ZrSc$_2$Ba$_3$O$_9$ (No. 164) by HSE06 → calculated electronic band gap 0.00 eV
Ga$_3$B$_2$P$_5$ (No. 160) by PBEsol → lowest optical-branch frequency at the BZ center (negative for an imaginary mode) 63.76 cm^-1
MoTiSi$_2$C$_4$ (No. 156), at 4 GPa by optB88-vdW → average DOS within approximately ±0.2 eV of the Fermi level 0.264 states/eV per atom
GaAlZn$_2$Ca (No. 22) by PBEsol → average DOS within approximately ±0.4 eV of the Fermi level 0.345 states/eV per atom, highest Gamma-point phonon wavenumber of the calculated cell 275.7 cm^-1, mixing energy relative to CaZn$_2$Al$_2$ and CaZn$_2$Ga$_2$ in the I4/mmm structure -3.016 meV atom⁻¹
Al$_2$BeTe$_4$ (No. 82) by PBEsol → V/N 28.1 Å^3/atom
PbSn4SeTe4 (I4mm) by HSE06 → calculated electronic band gap 0.34 eV
SrCsI$_3$ (No. 63) by r2SCAN → V/N 48.5 Å^3/atom
PbIn$_2$I$_6$ (No. 146) by PET-MAD-S 1.6 (machine-learned potential) → G$_{VRH}$ 4.23 GPa, isotropic Young's modulus in the Voigt–Reuss–Hill (VRH) scheme 11.16 GPa, C11 15.39 GPa, C12 8.88 GPa, C13 6.87 GPa, C33 16.37 GPa
Ge$_4$S$_7$O (No. 1) by r2SCAN (remark: doubtful: two programs disagree under PBEsol) → mean bond length at the O site for 2-fold coordination 1.777 Å
PbVO$_2$ (No. 166) by r2SCAN → V/N 14.5 Å^3/atom
Al$_2$AgBaSi (No. 44), on the lattice of BaMgAl2Si by HSEsol+SOC → average DOS within approximately ±0.2 eV of the Fermi level 0.252 states/eV per atom
NiPd$_2$Sc$_3$ (No. 123) by OFR2 → average DOS within approximately ±0.2 eV of the Fermi level 0.598 states/eV per atom
SO$_2$ (No. 1), at 1 GPa by r2SCAN+D3(BJ) → V/N 16.3 Å^3/atom [expt.: SO2 (Aea2) at ambient pressure: volume = 18.45 Å³/atom (143 K, diffraction)]
SnHf$_2$S$_2$Se$_4$ (No. 156) by MS1 → electron effective mass 0.45 m_0
RbNaAuAs (Ama2) by r2SCAN → calculated lowest direct bandgap 1.364 eV
Fe4Pd6ZnAg (I4/mmm) by LDA (remark: doubtful: it includes the strain energy of another functional's geometry) → enthalpy of formation -0.04 eV atom⁻¹